DFT results

Crystal  Space group  System  observed  Functional  Remark  Calculated band gap [eV]
ordered In0.5Ga0.5N  P3m1  uniaxial strain ∥ [0001]: -3%  In0.5Ga0.5N (alloy, wurtzite, P63mc): band gap = 1.75 eV (film, 295 K, optical absorption)  r2SCANh  -  1.52
TaNb2V2  Cm  -  -  DFT-PBEsol  -  0.00
ZrHfS2Te2  P-3m1  (0001)-plane biaxial strain: +1%  -  rVV10  -  0.00
orthorhombic CuGeO3  Pmma  +1% biaxial strain in the (001) plane  unstrained CuGeO3 (orthorhombic chain germanate, Pmma): band gap = 3.5 eV (optical absorption)  HSE03  not the ground state  3.05
ordered Mg0.5Zn0.5O  I41/amd  ε = -2.4% along [001], all other strain components zero  Mg0.5Zn0.5O (alloy, P63mc): band gap = 4.5 eV (film)  HSE12s  -  4.47
RhBr3  C2/m  P = 4 GPa  -  HLE17  -  1.46
Sn3Pt4Ti4Si  Amm2  -  -  DFT-HSE06  -  1.25
ScCu4Cd  F-43m  -2.4% biaxial strain in the (110) plane  -  DFT-HSE06  -  0.00